GaAl4N2As3 (No. 119), 6 GPa by HSE06 → volume 16.0 Å³ per atom
Sr6Pt2Au (No. 162), ε_biax = +2.4% in the (0001) plane, all other strains zero by PBEsol (remark: doubtful: the k-mesh, or the interpolation on it, may be too coarse) → density of states within about 0.2 eV of the Fermi level 0.534 states/eV per atom
ThSi2-type yttrium disilicide by PBEsol+SOC → theoretical band gap 0.00 eV; vs expt.: YSi2 (phase not stated): band gap = 0 eV (metallic, no gap)
Ta7Fe6 (No. 166) by r²SCAN → magnetic moment 0.86 μB per atom
W2Re3S6Se4 (No. 8), 4 GPa by rev-vdW-DF2 → density of states within about 0.4 eV of the Fermi level 0.320 states/eV per atom
ordered TiMnNiGa0.5Al0.5 (No. 115) by PBEsol → density 7.126 g/cm³, mean distance to the nearest neighbour 2.510 Å, lattice constant a 4.104 Å, lattice constant c 5.806 Å, mean distance from the Ni site to its 8 nearest neighbours 2.514 Å
In3B5N5P3 (P3m1) by r2SCAN+D4 → density of states within about 0.4 eV of the Fermi level 0.303 states/eV per atom
rock-salt aluminum nitride, uniaxial [110] strain of -1% by HSE12 → volume 8.1 Å³ per atom; vs expt.: unstrained AlN (P63mc): volume = 10.43 Å³/atom (diffraction)